Simulation summary

WMo3 in P2/m, monoclinic, uniaxially strained by +1.5% along [100] by DFT (PBEsol) -> density of states within about 0.2 eV of the Fermi level 0.574 states/eV per atom, mean Fermi velocity 7.140 10⁵ m/s, energy relative to the unstrained cell 2.750 meV/atom, uniaxial stress, positive in tension 4.391 GPa
In2AlGaSSe3 in P3m1, +0.8% uniaxial strain along [1-100] by PBE+D3(BJ) -> lattice constant a 3.855 Å, lattice constant c 16.33 Å, density 4.728 g/cm³, mean distance to the nearest neighbour 2.536 Å, shortest distance from Se to its first shell of neighbours 2.480 Å, longest distance from Se to its first shell of neighbours 2.625 Å
MoVTe4 in P-6m2, hexagonal by rev-vdW-DF2 -> volume 25.2 Å³ per atom
NbNiCuAl in P4mm, tetragonal by WC (remark: doubtful: it includes the strain energy of another functional's geometry) -> formation energy -0.28 eV per atom
wurtzite AlAs in P63mc by PBE+D3(BJ) (remark: without LO-TO splitting) -> highest zone-center phonon frequency 363 cm⁻¹ [measured: AlAs (zinc blende, F-43m): highest zone-centre phonon 363 cm⁻¹ (Raman)]
Zn4S3O in P3m1, trigonal by DFT (PBEsol) -> volume 17.2 Å³ per atom
Cd4SSe2Te in P3m1, trigonal, biaxial ε_∥ = +1.5%, (0001) plane by hybrid DFT (HSE06) -> computed band gap 0.97 eV
Al2PSb in R3m, rhombohedral, biaxial ε_∥ = +0.5%, (0001) plane by MACE-MPA-0 (machine-learned potential) -> volume 24.9 Å³ per atom
GaAlAs2 in P-4m2, on the lattice of GaAlP2 by DFT (PBEsol) -> computed band gap 1.18 eV
BaPbSr2Hf4O12 in I4/mmm, tetragonal, biaxial ε_∥ = +0.5%, (001) plane by DFT (r2SCAN) -> mean electron effective mass 0.81 electron masses
Ge3C in P63mc by PET-OMat-S (machine-learned potential) (remark: without LO-TO splitting) -> highest zone-center phonon frequency 594 cm⁻¹
epsilon-Bi2O3 in Pccn by PET-OMAD-S+D3(BJ) (machine-learned potential) -> volume 16.3 Å³ per atom [measured: volume 17.62 Å³/atom (293 K, diffraction)]
LaGeAlTiO6 in F-43m by DFT (r2SCAN) -> density 5.724 g/cm³, mean distance to the nearest neighbour 2.047 Å, lattice constant a 7.627 Å, mean distance from the Ge site to its 12 nearest neighbours 2.697 Å
Sb2Se2Te in R-3m, rhombohedral, biaxial ε_∥ = +1%, (0001) plane by PBE+D3(BJ) -> energy relative to the unstrained cell 1.366 meV/atom, mean in-plane stress, positive in tension 0.795 GPa
In2AuSb3 in Imm2, orthorhombic by DFT (PBE) -> density of states within about 0.2 eV of the Fermi level 0.491 states/eV per atom
HfZrTi2O8 in C222, orthorhombic, uniaxially strained by +3% along [010] by PET-MAD-S 1.6 (machine-learned potential) -> energy relative to the unstrained cell 4.255 meV/atom, uniaxial stress, positive in tension 3.587 GPa